Computed values

Compound	Symmetry	Case	experimental value	Functional	V/N [Å3/atom]
Si3P4	#227	-	-	WC	17
Sc3Se2S2	#12	+1% biaxial strain in the (001) plane	-	MACE-MPA-0 (machine-learned potential)	22
BaAu	#194	-	BaAu (Pnma): volume = 32.83 Å³/atom (diffraction)	r2SCAN	35
ThNF	#166	+2.25% biaxial strain in the (0001) plane	-	optPBE-vdW	16
VMnGa	#107	-	-	LDA	12
ordered In0.6Al0.4P0.4As0.6	#160	-	-	SevenNet-l3i5 (machine-learned potential)	26
ScSb	P63/mmc	-	ScSb (Fm-3m): volume = 25.05 Å³/atom (diffraction)	LDA	24
V3Au2	I4/mmm	-	-	PBEsol	15